Within r2SCAN meta-GGA, a (010)-oriented M'-YTaO4 surface (5.5 Å thin film) is found to have a theoretical band gap of 5.2 eV. Experiment gives YTaO4 (P2/c) an optical gap of 5.1 eV (at an unstated temperature, from absorption and luminescence, on a powder).
Ga2AlSb3 in P3m1 was studied in HSE06@PBE, where its theoretical band gap equals 0.9 eV.
Within r2SCAN meta-GGA, the (11-20) surface of BaAgAs in P63/mmc (6.8 Å film) is found to have a theoretical band gap of 0.2 eV.
Within DFT (PBEsol), Ba2S3 in I41md is found to have a theoretical band gap of 1.5 eV.
Within PBE+D3, beta-Ge3N4 is found to have a theoretical band gap of 1.8 eV.
Within rev-vdW-DF2, an atomically thin sheet of α-MoCl3 (2L) is found to have a theoretical band gap of 0.4 eV.
a (100)-oriented Mg5SSe3Te surface in Imm2 (6.4 Å thin film) was studied in AM05, where its theoretical band gap equals 2.1 eV.
Within HSE06@PBE, a (100)-oriented Li3AgCl3Br surface in I4mm (5.2 Å thin film) is found to have a theoretical band gap of 4.7 eV.
a (11-20)-oriented GaInO3 surface in R3c (10.5 Å thin film) was studied in WC, where its theoretical band gap equals 1.4 eV. Experiment gives bulk GaInO3 (β-Ga2O3 type, C2/m) a band gap of 3.3 eV (approximate).
An atomically thin sheet of LuTlAsCl in R3m (1-layer) was studied in PBE+D3(BJ), where its theoretical band gap equals 1.8 eV.
a (100)-oriented In2Al5 surface in C2/m (13.4 Å thin film) was studied in DFT (PBE), where its theoretical band gap equals 0.0 eV.
Within HSE06@PBE, ordered Hf0.5Zr0.5S2 in C2/m is found to have a theoretical band gap of 1.7 eV.